Calculated properties

HSE06@PBE predicts that PbZnTe₂ in P3m1, no. 156 has a calculated energy band gap of 0.5 eV.

GGA-PBEsol predicts that GaAl₅As₆ in P3m1, no. 156 has a calculated energy band gap of 1.1 eV.

GGA-PBEsol gives TiTaSeTe₃ in P3m1, no. 156 a calculated energy band gap of 0.0 eV.

GW (G0W0@PBE) gives CsLiSnN₂ in P4̄m2, no. 115 a calculated energy band gap of 1.2 eV.

GGA-PBE predicts that TiCu in P4/nmm (-1.5% biaxial strain in the (001) plane) has a calculated energy band gap of 0.0 eV.

GGA-PBEsol predicts that GeSnN₂ in R3̄m, no. 166 has a calculated energy band gap of 0.0 eV.

r²SCAN gives Pd2Au3Ag in C2/m (+1% biaxial strain in the (001) plane) a calculated energy band gap of 0.0 eV.

GLLB-SC gives Na₂PdC₂ in P3̄m1, no. 164 ((0001) plane strained biaxially by -1%) a calculated energy band gap of 2.3 eV. Experimentally, unstrained Na2PdC2 (P-3m1) has a smallest direct gap of 2.09 eV (powder, diffuse reflectance).

HSE06+D4 gives Ga₃PAs₂ in Imm2, no. 44 (lattice parameters set to In₃PAs₂ values) a calculated energy band gap of 0.0 eV.

HSE predicts that MgHgSeTe in Pmm2 (on the lattice of CdHgSeTe) has a calculated energy band gap of 1.0 eV.

PBEsol+D3(BJ) gives 3R-CaSi₂ in R3̄m, no. 166 (initial space group R3̄m, form 1) a calculated energy band gap of 0.0 eV. In the lab, CaSi2 (R-3m) shows a band gap of 0 eV (3-layer polytype, metallic, no gap).

DFT-LDA gives Cs₂AgSbBr₆ double perovskite (-3% biaxial (001) strain at constant perpendicular cell length) a calculated energy band gap of 0.3 eV. As measured, unstrained Cs2AgSbBr6 (double perovskite, Fm-3m) has a band gap of 1.64 eV (indirect).

HSE predicts that a 2D form of Zn₃NiBr₈ has a calculated energy band gap of 3.6 eV.

GGA-PBE gives MgZnO₂ in P4̄m2, no. 115 (under +3% shear between [100] and [001]) a calculated energy band gap of 1.9 eV. Measurements on Mg0.5Zn0.5O (alloy) find a band gap of 4.5 eV (film).

SCAN gives TaNb₂AsO₁₀ in Pm, no. 6 (-1% uniaxial deformation along [010]) a calculated energy band gap of 0.6 eV.

GGA-PBE predicts that Sr2ZnTeO6 in C2/m has a calculated energy band gap of 1.8 eV. Measurements on it find a band gap of 4.14 eV (powder, 298 K, diffuse reflectance).

r²SCAN gives Sr₃ZrSn₂O₉ in P4/mmm, no. 123 a calculated energy band gap of 2.7 eV.

PBE+D3(BJ) gives InGaSeTe in P6̄m2, no. 187 a calculated energy band gap of 0.3 eV.

DFT-LDA predicts that h-BN in P6₃/mmc, no. 194 has a calculated energy band gap of 3.4 eV. As measured, it has a band gap of 6.4 eV (hexagonal, approximate).

PW91 predicts that Ta₂MoCo₉ in R3m, no. 160 has a calculated energy band gap of 0.0 eV.

GGA-PBE gives SnSiGe₂ in Cm, no. 8 (remark: doubtful: so small a gap may close between the k-points) a calculated energy band gap of 0.0 eV.

GGA-PBE predicts that Ta₂NbAsO₁₀ in Pm, no. 6 has a calculated energy band gap of 0.2 eV.

PBE0@PBE predicts that Ge₃Si₃N₈ in R3, no. 146 has a calculated energy band gap of 5.3 eV.

B3LYP predicts that SnSiO4 in F-43m has a calculated energy band gap of 5.0 eV.

HSE gives RbCaClI₂ in P4/mmm, no. 123 (under an applied pressure of 4 GPa) a calculated energy band gap of 4.9 eV.

HSE gives cubic Ag2O in Pn-3m (-1.6% biaxial strain in the (001) plane) a calculated energy band gap of 1.2 eV. Experiment gives unstrained Ag2O (Pn-3m) a band gap of 1.4 eV.

r²SCAN predicts that a 2D form of Sc₂Ge₂S₅ has a calculated energy band gap of 1.2 eV.

HSE06@PBE predicts that ZnSnS₃ in P3m1, no. 156 (input geometry with Cm symmetry) has a calculated energy band gap of 1.4 eV.

GGA-PBE gives Sn3Si2GeO12 in P2 a calculated energy band gap of 2.0 eV.

HSE06@PBE gives B1 AlN (under +2.4% shear between [001] and [110]) a calculated energy band gap of 5.7 eV. As measured, unstrained AlN (wurtzite, P63mc) has a band gap of 6.09 eV (single crystal, 10 K, spectroscopic ellipsometry and photoluminescence).

DFT-LDA gives Cu2ClI in P4mm a calculated energy band gap of 0.8 eV.

GFN1-xTB (tight binding) predicts that NbSe₂ in P6₃/mmc, no. 194 (under an applied pressure of 3 GPa) has a calculated energy band gap of 0.0 eV. Measurements on NbSe2 (2H, P63/mmc) at ambient pressure find a band gap of 0 eV (a metal, no gap).